Computed values

In experiments on CaPb3 (Pm-3m), the volume is 29.25 Å³/atom (diffraction). Within PBE, CaPb3 in Pm-3m, No. 221 is found to have a V/N of 31 Å^3/atom.